First-principles data

We ran HSE06 on an atomically thin sheet of BiMnSbTe₄ (isotropic in-plane strain of +2.4%) and found that its ionization energy is 5.2 eV. When ScMgKN₂ (P-4m2, No. 115) (uniaxial [001] strain of +2.4%, laterally clamped) is calculated with AM05 (remark: without LO-TO splitting), the highest-frequency Γ mode without LO–TO splitting is 502 cm-1. We ran B3LYP on anatase TiO2 (I41/amd) (+1.6% biaxial strain in the (100) plane) and found that its theoretical bandgap is 3.8 eV. As measured, unstrained TiO2 (anatase, I41/amd) has a band gap of 3.21 eV (indirect). When PbSi₅Ge₆ (P3m1, No. 156) (-1% strain applied along the [0001] axis) is calculated with PBE, the lattice parameter a is 4.042 Å, the lattice constant c is 19.93 Å, the D_calc is 4.615 g/cc, the nearest-neighbor distance averaged over all atoms is 2.441 Å, the shortest Ge–X distance (X in the first shell) is 2.393 Å and the distance from germanium to the furthest atom in its first coordination sphere is 2.760 Å. We ran PBE on Ga3AsSb2 (Imm2) (-0.8% uniaxial strain along [100]) and found that its lattice parameter a is 4.257 Å, its cell length b is 12.86 Å, its lattice constant c is 6.068 Å, its D_calc is 5.276 g/cc, its nearest-neighbor distance averaged over all atoms is 2.558 Å and its shortest Ga–X distance (X in the first shell) is 2.495 Å. When MgPbSSe (R3m, No. 160) is calculated with GLLB-SC, the hole eff. mass (directional harmonic avg.) is 1.448 m₀. When PdNi3Ge2Si2 (Pm) is calculated with r2SCAN, the mean density of states in a window of roughly ±0.2 eV centred on E_F is 0.293 states/eV per atom. When hexagonal LiO (under biaxial strain of -1.5% in the (0001) plane) is calculated with r2SCAN, the volume is 8 A^3/atom. In the lab, unstrained LiO (P63/mmc) shows a volume of 8.47 Å³/atom (diffraction).